According to GGA-PBE, lanthanum niobate in P-4m2 has a theoretical density of 6.359 g/cc, a mean NN distance of 2.162 angstrom, a length of lattice vector a of 3.647 angstrom, a lattice parameter c of 5.809 angstrom and an average La-site bond length (4 nearest neighbors) of 2.292 angstrom. In the lab, LaNbO4 (monoclinic, C2/c) shows a density of 5.906 g/cm³ (powder, X-ray density, XRD unit cell).
According to PET-OMAD-S (machine-learned potential), ordered Ga0.25Al0.75Sb0.5As0.5 in R3m has an atomic volume of 26 Å³ per atom.
At the r²SCAN level, MnZrO3 in R3c (ε_biax = -3% in the (0001) plane) shows a max. atomic spin moment ms of 4.423 Bohr magnetons.
According to GW (G₀W₀@PBE), BeO in F-43m has a theoretical minimum direct band gap of 10.13 eV. In the lab, BeO (P63mc) shows a band gap of 10.5 eV (300 K, average over anisotropy).
According to HSE06@PBE, KBiHf2O6 in C2/m has a theoretical minimum direct band gap of 4.396 eV.
At the MACE-MPA-0 (machine-learned potential) level, Na2Zn in I4/mcm (remark: doubtful: it relaxed to a cell whose proportions differ from the given one's by over 8%) shows a B0 of 14 GPa.
According to PET-MAD-S 1.6 (machine-learned potential), LuAuSSe in I4_1md has a formation enthalpy of -1.2 eV atom⁻¹.
At the GGA-PBEsol level, wurtzite CdS in P63mc shows an elastic stiffness constant C33 of 95.61 GPa, an elastic stiffness constant C44 of 15.03 GPa, a ν_VRH of 0.371, a longitudinal acoustic velocity (polycrystalline average) of 4.186 km s⁻¹, a polycrystalline shear wave velocity of 1.893 km s⁻¹ and a Debye temperature ΘD from the average sound velocity of 217.9 K. In the lab, CdS (P63mc) shows a C33 of 93.8 GPa (hexagonal, single crystal, constant electric field), a C44 of 14.9 GPa, a Poisson's ratio of 0.38, a longitudinal speed of sound of 4.47 km/s, a transverse speed of sound of 1.84 km/s (wurtzite) and a Debye temperature of 216 K (calorimetric, low-temperature limit, T = 0; Mn impurity present).
According to rev-vdW-DF2, SnBi4Te7 in P-3m1 (+1.2% biaxial strain in the (0001) plane) has a theoretical minimum direct band gap of 0.248 eV.
At the GGA-PBEsol level, a 2D sheet of ordered W0.5Mo0.5Se2 shows a theoretical minimum direct band gap of 1.472 eV.
According to MACE-MPA-0 (machine-learned potential), ZnSiBi2 in P4/mmm has an elastic stiffness constant C44 of 6.07 GPa, a ν_VRH of 0.438, a longitudinal acoustic velocity (polycrystalline average) of 2.598 km s⁻¹, a polycrystalline shear wave velocity of 0.866 km s⁻¹ and a Debye temperature ΘD from the average sound velocity of 101.3 K.
At the GGA-PBE level, BaFe2PAs in I4mm shows an atomic volume of 19 Å³ per atom.
According to PBE+D3(BJ), SO6I2 in C2/c (under +0.75% shear between [010] and [100]) has a ΔE vs. the undeformed cell of 0.118 meV atom⁻¹ and a stress in shear of 0.297 GPa.
At the MACE-MPA-0 (machine-learned potential) level, KBa4Sb3O in I4/mcm (-1% [001] uniaxial strain) shows a ΔE vs. the undeformed cell of 0.460 meV atom⁻¹ and an axial stress under uniaxial loading (tensile positive) of -0.403 GPa.
At the GGA-PBE level, MgCdZn2O4 in R3m (-1.5% biaxial strain in the (0001) plane) shows an atomic volume of 13 Å³ per atom.
At the GGA-PBE level, orthorhombic zinc germanium nitride (ε_biax = -1% in the (100) plane) shows a maximum first-shell bond length around nitrogen of 2.054 angstrom and a lattice strain perpendicular to the (100) planes of 0.661 %.
At the PBE+SOC level, WRe in Pm-3m (at a pressure of 16 GPa) shows a near-Fermi-level density of states (DOS, window half-width ≈ 0.2 eV) of 0.808 states/eV per atom.
At the LDA level, HfSn2GeO8 in Cmm2 (-3% [100] uniaxial strain) shows a length of lattice vector a of 6.381 angstrom, a b-axis length of 6.592 angstrom, a lattice parameter c of 6.325 angstrom, a theoretical density of 7.696 g/cc, a mean NN distance of 1.936 angstrom and a shortest Ge nearest-neighbour distance of 1.848 angstrom.
According to GGA-PBEsol, calcium titanate in Pm-3m (in the unit cell of CaSnO3) (remark: doubtful) has a reciprocal of the direction-averaged inverse hole effective mass of 1.245 m₀.
According to LDA, ordered Ga0.75Al0.25N in P3m1 (uniaxially strained by +1.6% along [0001], zero transverse strain) has a theoretical minimum direct band gap of 2.189 eV. Experimentally, Ga0.75Al0.25N (alloy, P63mc) has a band gap of 3.95 eV (film, 106 nm, 300 K, spectroscopic ellipsometry).
According to LDA, wurtzite zinc oxide in P6_3mc has an elastic stiffness constant C33 of 243.1 GPa, an elastic stiffness constant C44 of 38.62 GPa, a ν_VRH of 0.377, a longitudinal acoustic velocity (polycrystalline average) of 6.051 km s⁻¹, a polycrystalline shear wave velocity of 2.689 km s⁻¹ and a Debye temperature ΘD from the average sound velocity of 403.6 K. Measurements on ZnO (P63mc) find a C33 of 210.9 GPa (zincite, single crystal, 298 K), a C44 of 42.5 GPa (at room temperature, on a single crystal), a Poisson's ratio of 0.353 (wurtzite, Voigt average from measured single-crystal stiffnesses), a longitudinal speed of sound of 6.4 km/s (zincite), a transverse speed of sound of 2.86 km/s (298 K) and a Debye temperature of 414 K (calorimetric, T→0 limit from published cryogenic heat capacities).
According to r²SCAN, Ta2PbSiGe4 in P-42m (ε_biax = +1% in the (001) plane) has a near-Fermi-level density of states (DOS, window half-width ≈ 0.2 eV) of 0.637 states/eV per atom.
At the GGA-PBE level, Sr2OCl2 in Cmmm (in the unit cell of Sr2OBr2) shows a theoretical E_gap of 3.3 eV.
At the GFN1-xTB (tight binding) level, AlB3N4 in Imm2 (at a pressure of 8 GPa) shows an atomic volume of 9 Å³ per atom.
According to SCAN, PbGeSeTe in R3m has a theoretical E_gap of 0.6 eV.
At the MACE-MPA-0+D3(BJ) (machine-learned potential) level, β-InSe in P63/mmc (at 2 GPa) shows an atomic volume of 29 Å³ per atom.
At the GGA-PBEsol level, SnGe2Si3N8 in Pm shows an atomic volume of 12 Å³ per atom.
At the PET-OMAD-S+D3(BJ) (machine-learned potential) level, PbSi5C6 in Cm (remark: without LO-TO splitting) shows a maximum zone-center phonon frequency (no LO-TO splitting) of 919 cm-1.
According to GGA-PBE, Li2Co3TaO8 in R-3m (remark: doubtful) has an εs of 48.
According to LDA, NbMoTe4 in Pmma (at a pressure of 2 GPa) (remark: doubtful) has a near-Fermi-level density of states (DOS, window half-width ≈ 0.4 eV) of 0.529 states/eV per atom.
At the AM05 level, Bi2ScAlO6 in P-6m2 shows an atomic volume of 14 Å³ per atom.
At the r²SCAN level, PbSi3C2Ge2 in P3m1 (at 6 GPa) (remark: doubtful: the k-mesh, or the interpolation on it, may be too coarse) shows a near-Fermi-level density of states (DOS, window half-width ≈ 0.2 eV) of 0.162 states/eV per atom.